DFT results

We ran DFT (LDA) on gillespite I (BaFeO10Si4) and found that its formation energy is -2.89 eV/atom.
We ran vdW-DF3-opt2 on the Zr-Au compound ZrAu2 (#139) and found that its formation energy is -0.64 eV/atom.
Measurements on LiZnN (F-43m) find a formation enthalpy of -137 kJ/mol (powder, high-temperature oxide melt drop solution calorimetry). When LiZnN (F-43m) is calculated with BLYP, the formation energy is -0.30 eV/atom.
In the lab, FeO4S (phase not stated) shows a formation enthalpy of -928.4 kJ/mol (298 K). When β-FeO4S is calculated with vdW-DF-cx, the formation energy is -1.25 eV/atom.
Experiment gives NdIr2 (Fd-3m) a formation enthalpy of -203 kJ/mol, or -0.701 eV per atom (give or take 0.016, by direct synthesis calorimetry). We ran revPBE+D3 on NdIr2 (Fd-3m) and found that its formation energy is -0.65 eV/atom.
In the lab, IrGe (Pnma) shows a formation enthalpy of -66.2 kJ/mol, or -0.343 eV per atom (by direct synthesis calorimetry). We ran revPBE on IrGe (Pnma) and found that its formation energy is -0.29 eV/atom.
In experiments on F3Y (Pnma), the formation enthalpy is -1718.4 kJ/mol (298 K). When β-F3Y is calculated with DFT-PBE, the formation energy is -4.12 eV/atom.
When EuCd2P2 (europium cadmium phosphide) (#164) is calculated with DFT-PBE, the formation energy is -0.63 eV/atom.
As measured, B2Mg (P6/mmm) has a formation enthalpy of -55.66 kJ/mol (calorimetry). When AlB2-type B2Mg is calculated with DFT-r2SCAN, the formation energy is -0.20 eV/atom.
We ran r²SCAN+D3 on α-FeP4 and found that its formation energy is -0.39 eV/atom.
As measured, O8Te3Zn2 (C2/c) has a formation enthalpy of -1722 kJ/mol (powder, 298.15 K, acid-solution calorimetry in 5 N HCl). We ran PBE+D3 on zincospiroffite (O8Te3Zn2) and found that its formation energy is -1.18 eV/atom.
When CsGdZnTe3 (cesium gadolinium zinc telluride) (#63) is calculated with vdW-DF3-opt2, the formation energy is -1.12 eV/atom.